Calculations on the (110) surface of potassium fluoride in Fm-3m (3.8 Å thick layer) with HSE06@PBE yield a theoretical bandgap of 6.8 eV. Measurements on bulk KF (NaCl structure, Fm-3m) find a band gap of 11.0 eV (approximate value).
Calculations on the (001) surface of rocksalt zirconium mononitride (6.8 Å thick layer) with WC (remark: doubtful: it includes the strain energy of another functional's geometry) yield a γ_surf of 1.7 J/m2.
With rev-vdW-DF2, we obtain for ruthenium on the molybdenum site (site 2 of 2) in ordered W0.25Mo0.75N in P-3m1 (sublattice concentration 1/12) (remark: doubtful: it includes the strain energy of another functional's geometry) a substitutional energy of 2.0 eV.
With GGA-PBEsol, we obtain for a neutral O vacancy in MgZnO2 in R-3m (28-atom cell) a mean outward displacement of first-shell atoms from the defect site of -0.072 angstrom and a largest atomic shift in the host crystal of 0.240 angstrom.
Calculations on a 2D slab of ordered Sb2Se1.5Te1.5 in Cm (layer count 1) with HSE06@PBE yield a theoretical lowest direct bandgap of 1.210 eV.
With TPSS, we obtain for the (111) surface of cesium zirconium iodide in Fm-3m (20.0 Å thick layer) (remark: doubtful: it includes the strain energy of another functional's geometry) a γ_surf of 0.0 J/m2.
Calculations on ordered Cd0.75Hg0.25Te in P-43m with Stillinger-Weber (force field) yield a GH of 18.47 GPa, a Hill-averaged Young's modulus of 48.40 GPa, an enthalpy of mixing ΔH_mix from the F-43m end members CdTe and HgTe of 0.017 meV/atom, a Poisson's ratio from the Hill-averaged bulk and shear moduli of 0.310, a longitudinal wave speed cL in a polycrystal of 3.235 km s⁻¹ and a S-wave velocity of the polycrystalline material of 1.697 km s⁻¹.
With HSE06@PBE, we obtain for the (010) surface of Li4AlTaO6 in Amm2 (10.3 Å film) a theoretical bandgap of 5.2 eV.
Calculations on Fe substituting for W in ZrWS3Se in P3m1 (1 in 4) with rev-vdW-DF2 yield a lattice constant a of 3.390 angstrom, a c-axis length of 12.34 angstrom, an average distance from the dopant site to its 6 nearest neighbors of 2.399 angstrom and a per-atom volume change ΔV/V0 of -0.525 %.
With DFT-LDA, we obtain for the (001) surface of rocksalt scandium phosphide in Fm-3m (10.6 Å thick layer) a density of states N(E) averaged over approximately EF ± 0.2 eV of 0.141 states/eV per atom.
Calculations on a neutral zinc vacancy in defect chalcopyrite zinc aluminum selenide (35-atom host supercell) with GGA-PBE yield a mean outward displacement of first-shell atoms from the defect site of -0.086 angstrom and a largest atomic shift in the host crystal of 0.102 angstrom.
Calculations on the (100) surface of iron(II) chloride in P4_2/mnm (11.9 Å thick layer) with GGA-PBE (remark: not the ground state) yield an E_vac − EF of 5.6 eV.
With r²SCAN, we obtain for a neutral germanium vacancy in ordered Ge1.5Si1.5N4 in P-6 (28 atoms per supercell, pure elements as reference) a formation energy of 9.1 eV.
Calculations on Al2InLu2As in Amm2 with GGA-PBE yield a mean atomic volume of 21 Å^3/atom.
Calculations on the (010) surface of ordered W0.75Mo0.25Si2 in Immm (3.9 Å thick layer) with vdW-DF-cx yield a density of states N(E) averaged over approximately EF ± 0.2 eV of 1.083 states/eV per atom.
With PBEsol0, we obtain for V2CdMnO7 in C2 a largest local spin magnetic moment μ_spin of 4.126 Bohr magnetons.
With GGA-PBE, we obtain for M'-yttrium tantalate a formation energy per atom of -3.3 eV/atom. As measured, YTaO4 (P2/c) has a formation enthalpy of -2067 kJ/mol (M' monoclinic, powder, 298 K, oxide melt solution calorimetry with literature oxide enthalpies).
With GGA-PBEsol, we obtain for the (11-20) surface of SnSi2Ge3 in P3m1 (6.1-Å-thick slab passivated with hydrogen) a surface energy referenced to the bulk and molecular H2 of 0.222 J/m2.
Calculations on the (11-20) surface of CuAgCo in P3m1 (6.6 Å thick layer) with GGA-PBEsol (remark: not the ground state) yield an E_vac − EF of 4.4 eV.
Calculations on a sheet of HfSeTe in P3m1 (5 layers) with rev-vdW-DF2 yield a N(EF) of 0.239 states/eV per atom.
Calculations on silicon dioxide in I-4 with non-SCC DFTB (tight binding) (remark: doubtful) yield a mean atomic volume of 15 Å^3/atom. Experimentally, SiO2 (P3221) has a volume of 12.55 Å³/atom (diffraction).
Calculations on a neutral cadmium vacancy in NiCdO2 in R-3m (32-atom host supercell) with GGA-PBE yield a total magnetic moment per cell of 0.019 Bohr magnetons and a largest local spin magnetic moment μ_spin of 1.487 Bohr magnetons.
Calculations on a neutral Al vacancy in Y3AlN4 in P-43m (32-atom cell, from the pure elements) with r²SCAN yield a formation energy of 7.0 eV.
With RPBE, we obtain for the (010) surface of ordered W0.5Mo0.5Ge0.5Si1.5 in Amm2 (4.6 Å thick layer) (remark: doubtful: it includes the strain energy of another functional's geometry) a γ_surf of 1.9 J/m2.
With r2SCAN+D3(BJ), we obtain for a sheet of HfTiSe2Te2 in Pm (1 layer) an average distance from each atom to its closest neighbor of 2.656 angstrom, a separation of the outermost nuclei along the surface normal of 3.304 angstrom, a lattice constant a of 3.761 angstrom and a cell parameter along the b axis of 6.510 angstrom.
With HSE06@PBE, we obtain for the (11-20) surface of ordered In0.5Al0.5As0.5P0.5 in P3m1 (6.2 Å thick layer) an ionization potential (IP) of 5.9 eV.
With GGA-PBEsol, we obtain for the (100) surface of Fe3Ni2 in C2/m (17.0 Å film) a γ_surf of 2.5 J/m2.
With GGA-PBE, we obtain for a neutral cobalt vacancy in Pd3Co in Pm-3m (32-atom host supercell) a density of states N(E) averaged over approximately EF ± 0.4 eV of 1.409 states/eV per atom, a spin polarization near EF of -56.81 %, a total magnetic moment per cell of 22.87 Bohr magnetons and a largest local spin magnetic moment μ_spin of 2.120 Bohr magnetons.
With GGA-PBE, we obtain for a sheet of GeSb2Se2Te2 in R3m (1 layer) a theoretical bandgap of 0.6 eV.
Calculations on the (100) surface of ordered InAs0.6Sb0.4 in Imm2 (9.0 Å thick layer) with DFT-LDA yield a theoretical bandgap of 0.7 eV. As measured, InAs0.6Sb0.4 (random alloy without CuPt ordering, F-43m) has a band gap of 0.12 eV (film, 13 K, photoluminescence).
With r2SCAN+rVV10, we obtain for a sheet of TiOBr in Pmmn (2 layers) an E_vac − EF of 4.9 eV.
With GGA-PBE, we obtain for a neutral zirconium vacancy (site 2 of 6) in Zr2HfY in P3m1 (48 atoms per supercell, pure elements as reference) a formation energy of 2.3 eV.